First-principles data

At the r2SCAN+U level, SrMnSeO6 [P312] shows a volume of 12.6 Å³ per atom. According to DFT-PBEsol, Cd2Ge2Sb3N [C2] has a volume of 25.2 Å³ per atom. At the DFT-r2SCAN level, ScNbN2 [R-3m] shows a volume of 10.9 Å³ per atom. According to DFT-r2SCAN, Li3MnNb4O12 [P1] has a volume of 10.9 Å³ per atom. According to r2SCAN+rVV10, AsF5 [P63/mmc] has a volume of 13.7 Å³ per atom. Experimentally, it has a volume of 15.42 Å³/atom (diffraction). At the DFT-r2SCAN level, Sc3GeS2 [Immm] shows a volume of 18.9 Å³ per atom. At the r2SCAN+D4 level, Hf2Bi [C2/m] shows a volume of 23.3 Å³ per atom. At the r2SCAN+rVV10 level, BaBe2N2 [I4/mcm] shows a volume of 13.3 Å³ per atom.